Simulation summary

TlBa2NbO6 in R-3, No. 148, (20-25) surface
functional: r²SCAN
surface energy γ: 1.05 J m-2

In2GaO4 in Fd-3m, No. 227
functional: r²SCAN
E_form: -1.64 eV per atom

SiC in Pbca, No. 61
functional: HSE
cell volume per atom: 10.7 Å^3/atom
experiment: SiC (R3m): volume = 10.33 Å³/atom (diffraction)

BiMg2ScO6 in R3
functional: r²SCAN
density: 5.74 g cm⁻³
formation energy with respect to competing phases: 5 meV/atom
cohesive energy E_c: 5.16 eV per atom

ordered FeGa2.5Al0.5 in C2/m, No. 12
functional: r2SCAN+rVV10
shear elastic modulus: 78 GPa
modulus of elasticity: 194 GPa

Mg3Ga10Ge3P16 in P-43n
functional: r²SCAN
cell volume per atom: 20.9 Å^3/atom

Mo9S2 in I4/mmm, No. 139
functional: r2SCAN+rVV10
monolayer ionization potential: 4.62 eV
vacuum level offset ΔE_vac between the two sides of an isolated layer: 0.00 eV
computed E_g(monolayer) − E_g(bulk): 0.00 eV
net magnetic moment per unit area of a freestanding monolayer: 0 μB per nm²

Na2Sr4(O2)5 in P21/c, No. 14
functional: r²SCAN
density: 4.06 g cm⁻³
formation energy with respect to competing phases: 13 meV/atom
cohesive energy E_c: 4.22 eV per atom

SrAg2SiSe4 in I222, No. 23
functional: a fit to the RPA's screening (on r2SCAN's bands)
screening wavenumber: 1.24 Å⁻¹

BeGeAs2 in I-42d, (213) surface
functional: r²SCAN
remark: may be polar
surface energy γ: 1.06 J m-2

GaAl2N3 in Cc, No. 9
functional: DD-RSH-CAM with spin-orbit coupling
computed DD-RSH-CAM minimum direct gap minus fundamental gap: 0.00 eV

Zr2WSi2 in P4/mbm, No. 127
functional: r²SCAN
computed band-gap energy: 0.00 eV

MnTiN2 in P4/mmm, No. 123, (001) surface, slab: large
functional: RPBE
DFT-RPBE adsorption energy E_ads of H: -0.15 eV
adsorption energy of OH calculated with the RPBE functional: 0.20 eV
RPBE adsorption energy difference ΔE_H − ΔE_OH: -0.35 eV

ordered ZnTe0.75Se0.25 in P-43m, No. 215, (331) surface
functional: r2SCAN+rVV10
surface energy γ: 0.57 J m-2

ordered Mg0.8Zn0.2O in C2/c, No. 15
functional: r2SCAN+rVV10
shear elastic modulus: 123 GPa
modulus of elasticity: 299 GPa

Hf2TiOs2Pd2 in I4/mmm, No. 139, (001) surface
functional: r²SCAN
remark: on (001), next to Pd
DFT-r2SCAN reaction barrier for H2O dissociation starting from the free molecule and clean surface: 0.58 eV
dissociation barrier of adsorbed H2O (r2SCAN): 1.00 eV
energy of the H2O dissociation transition state with the r2SCAN functional: 0.58 eV

Ba4CaSi2Sb in I4/mcm, No. 140
functional: r²SCAN
E_form: -0.73 eV per atom

CdBe4Te5 in P21, No. 4
functional: r2SCAN+rVV10
E_form: -0.45 eV per atom

Pd5ZnI in P4/mmm
functional: r²SCAN
E_form: -0.16 eV per atom

LiIn2AlSb2Te2 in P-421m
functional: r2SCAN+rVV10
density: 4.93 g cm⁻³
formation energy with respect to competing phases: 25 meV/atom
cohesive energy E_c: 3.15 eV per atom

Li3Cu2Al5S10 in P21
functional: r²SCAN
electron self-trapping energy: 0.06 eV
depth of the electron polaron state below the conduction band minimum: 1.44 eV

ordered Sn0.125Ge0.5Si0.375 in P-43m, No. 215
functional: r²SCAN
shear elastic modulus: 54 GPa
modulus of elasticity: 131 GPa

Y2NS in R-3m, No. 166
functional: r²SCAN
computed band-gap energy: 0.00 eV

Zr3Pt4 in R-3, No. 148, (4-3-11) surface
functional: r²SCAN
remark: perhaps lowered by a distortion
surface energy γ: 1.71 J m-2